Compound & Symmetry & System & lab value & Functional & Remark & Result \\
\hline
La3RuTe & C2/m & - & - & DFT (r2SCAN) & - & lattice constant a 12.45 Å; lattice constant b 4.439 Å; lattice constant c 11.48 Å; density 7.033 g/cm³; mean distance to the nearest neighbour 2.943 Å; β of the conventional cell 106.1 ° \\
gamma′-TiCo$_{3}$ & - & - & a = 3.614 Å (cubic) & DFT (r2SCAN) & doubtful & lattice constant a 3.588 Å; density 8.078 g/cm³; mean distance to the nearest neighbour 2.537 Å; mean distance from Ti to its 12 nearest neighbours 2.537 Å \\
indium tantalate & C2/m & - & - & DFT (r2SCAN) & - & lattice constant a 13.28 Å; lattice constant b 3.895 Å; lattice constant c 6.963 Å; density 6.955 g/cm³; mean distance to the nearest neighbour 1.949 Å; β of the conventional cell 107.5 ° \\
aluminum arsenide & - & Li$_{Al}$, on 1 of 16 sublattice sites & - & DFT (r2SCAN) & - & lattice constant a 5.685 Å; mean distance from the doped site to its 4 nearest neighbours 2.519 Å; change in volume per atom 0.365 % \\
ZnAl4O7 & C2/c & - & - & hybrid DFT (HSE06) & - & lattice constant a 12.64 Å; lattice constant b 8.952 Å; lattice constant c 5.126 Å \\
Pt3 S3 Se7 V2 & Cm & - & - & r2SCAN+D3(BJ) & - & lattice constant a 29.77 Å; lattice constant b 3.584 Å; lattice constant c 5.741 Å; density 7.245 g/cm³; mean distance to the nearest neighbour 2.408 Å; β of the conventional cell 91.25 ° \\
Cr2 Mn1 O8 Sr1 & P$\bar{3}$ & Mo$_{Cr}$, on 1 of 6 sublattice sites & - & DFT (r2SCAN) & not the ground state & lattice constant a 5.499 Å; lattice constant c 6.829 Å; mean distance from the doped site to its 4 nearest neighbours 1.768 Å; change in volume per atom 1.660 % \\
Zr2Ni12Si7 & P-3 & Cu substituting for Si (6-fold site), 1 in 14 & - & DFT (r2SCAN) & - & lattice constant a 9.171 Å; lattice constant c 3.533 Å; mean distance from the doped site to its 6 nearest neighbours 2.372 Å; change in volume per atom 0.269 % \\
Ba1 Pt3 & R$\bar{3}$m & La$_{Ba}$, on 1 of 8 sublattice sites & - & DFT (r2SCAN) & - & lattice constant a 4.582 Å; lattice constant c 16.08 Å; mean distance from the doped site to its 2 nearest neighbours 2.779 Å; change in volume per atom -1.089 % \\
D019 Ni$_{3}$Sn & - & Cd$_{Ni}$, on 1 of 18 sublattice sites & - & DFT (r2SCAN) & - & lattice constant a 5.304 Å; lattice constant c 4.273 Å; mean distance from the doped site to its 12 nearest neighbours 2.704 Å; change in volume per atom 3.406 % \\
Al5 Cu1 & P4/mmm & Si$_{Al}$ (site 1 of 3), on 1 of 20 sublattice sites & - & DFT (r2SCAN) & - & lattice constant a 2.776 Å; lattice constant c 11.65 Å; mean distance from the doped site to its 12 nearest neighbours 2.826 Å; change in volume per atom -0.753 % \\
Ta5Mo4 & P-3m1 & - & - & DFT (r2SCAN) & - & lattice constant a 4.565 Å; lattice constant c 8.375 Å \\
Al1 C2 Ge13 & Cm & dopants close together & - & DFT (r2SCAN) & - & lattice constant a 12.76 Å; lattice constant b 15.24 Å; lattice constant c 9.086 Å; shortest distance between the two Al atoms 2.619 Å \\
SrPdPO5 & C2/c & Ag substituting for Pd, 1 in 4 & - & DFT (r2SCAN) & - & lattice constant a 6.485 Å; lattice constant b 10.41 Å; lattice constant c 6.777 Å; mean distance from the doped site to its 4 nearest neighbours 2.040 Å; change in volume per atom 0.224 % \\
Zr5Si3 & P-31m & Ge substituting for Si, 1 in 18 & - & DFT (r2SCAN) & - & lattice constant a 8.003 Å; lattice constant c 5.570 Å; mean distance from the doped site to its 11 nearest neighbours 2.950 Å; change in volume per atom 0.169 % \\
Sc2InAlN4 & Cmmm & - & - & DFT (r2SCAN) & - & lattice constant a 6.285 Å; lattice constant b 8.916 Å; lattice constant c 3.124 Å \\
Mn1 O4 Pd1 & P2$_{1}$/c & - & - & DFT (r2SCAN) & - & lattice constant a 5.430 Å; lattice constant b 4.364 Å; lattice constant c 5.412 Å \\
molybdenum diphosphide & Cmc2$_{1}$ & Ag$_{Mo}$, Ag doping level: 8.33% & - & DFT (r2SCAN) & - & lattice constant a 3.165 Å; lattice constant b 11.28 Å; lattice constant c 5.035 Å; mean distance from the doped site to its 7 nearest neighbours 2.609 Å; change in volume per atom 1.546 % \\
ordered PbSe$_{0.4}$Te$_{0.6}$ & Fmmm & In$_{Pb}$ (next to 5 Se and 1 Te), on 1 of 15 sublattice sites & - & DFT (r2SCAN) & - & lattice constant a 6.408 Å; lattice constant b 6.409 Å; lattice constant c 31.73 Å; mean distance from the doped site to its 6 nearest neighbours 3.140 Å; change in volume per atom -0.688 % \\
copper aluminate & Fd$\bar{3}$m & Be$_{Cu}$, on 1 of 4 sublattice sites & - & DFT (PBEsol) & - & lattice constant a 7.992 Å; mean distance from the doped site to its 4 nearest neighbours 1.762 Å; change in volume per atom -3.188 % \\
rutile ruthenium dioxide & - & Cd$_{Ru}$, Cd doping level: 25% & - & DFT (r2SCAN) & - & lattice constant a 4.588 Å; lattice constant c 3.164 Å; mean distance from the doped site to its 6 nearest neighbours 2.190 Å; change in volume per atom 6.787 % \\
Cu3 Ga4 In1 O8 & Pmm2 & Si$_{Ga}$ (site 1 of 2), on 1 of 8 sublattice sites & - & DFT (r2SCAN) & - & lattice constant a 2.931 Å; lattice constant b 12.16 Å; lattice constant c 5.052 Å; mean distance from the doped site to its 6 nearest neighbours 1.823 Å; change in volume per atom -0.936 % \\
Al10 Cu2 Mo1 W3 & P4/mmm & Zn$_{Al}$ (next to 6 Al, 2 Cu, 1 Mo and 3 W), on 1 of 20 sublattice sites & - & DFT (r2SCAN) & - & lattice constant a 5.296 Å; lattice constant c 8.245 Å; mean distance from the doped site to its 12 nearest neighbours 2.726 Å; change in volume per atom -0.196 % \\
Al4 As7 Ga4 Sb1 & Cm & - & - & DFT (r2SCAN) & - & lattice constant a 26.56 Å; lattice constant b 4.057 Å; lattice constant c 7.017 Å \\
Au2 Hf2 In1 & P4$_{2}$/mnm & - & - & DFT (r2SCAN) & - & lattice constant a 7.547 Å; lattice constant c 6.981 Å; density 14.46 g/cm³; mean distance to the nearest neighbour 2.810 Å; shortest distance between two atoms 2.760 Å \\
lutetium monogermanide & P2$_{1}$/m & - & - & DFT (r2SCAN) & - & lattice constant a 4.148 Å; lattice constant b 3.869 Å; lattice constant c 5.619 Å; density 9.811 g/cm³; mean distance to the nearest neighbour 2.767 Å; mean distance from Lu to its 7 nearest neighbours 2.954 Å \\
marcasite-type nickel diselenide & Pnnm & - & a = 4.89, b = 5.96, c = 3.67 Å (X-ray powder diffraction, on the paper's own axes), density 6.73 g/cm³ (marcasite, from X-ray cell) & DFT (r2SCAN) & - & lattice constant a 4.891 Å; lattice constant b 6.002 Å; lattice constant c 3.651 Å; density 6.712 g/cm³; mean distance to the nearest neighbour 2.438 Å; shortest distance between two atoms 2.438 Å \\
Cu3 F2 O2 & P2$_{1}$/c & - & - & hybrid DFT (HSE06) & - & lattice constant a 5.587 Å; lattice constant b 6.125 Å; lattice constant c 5.301 Å; density 5.307 g/cm³; mean distance to the nearest neighbour 1.920 Å; β of the conventional cell 116.0 ° \\
Co4 Pd1 Ti5 & P4/mmm & - & - & DFT (PBEsol) & - & lattice constant a 2.904 Å; lattice constant c 15.65 Å \\
24R-silicon carbide & - & Zn$_{Si}$ (site 1 of 8), Zn doping level: 12.5% & - & DFT (r2SCAN) & - & lattice constant a 3.072 Å; lattice constant c 62.17 Å; mean distance from the doped site to its 4 nearest neighbours 2.067 Å; change in volume per atom 2.438 % \\
Al1 Mg2 Zn3 & R$\bar{3}$m & Cu$_{Zn}$, on 1 of 12 sublattice sites & - & DFT (r2SCAN) & - & lattice constant a 5.186 Å; lattice constant c 12.70 Å; mean distance from the doped site to its 6 nearest neighbours 2.545 Å; change in volume per atom -1.296 % \\
Bi3Te2S & P-3m1 & Zn substituting for Bi (next to 3 Bi), 16.7% Zn & - & r2SCAN+D3(BJ) & - & lattice constant a 4.220 Å; lattice constant c 23.56 Å; mean distance from the doped site to its 3 nearest neighbours 2.758 Å; change in volume per atom -5.932 % \\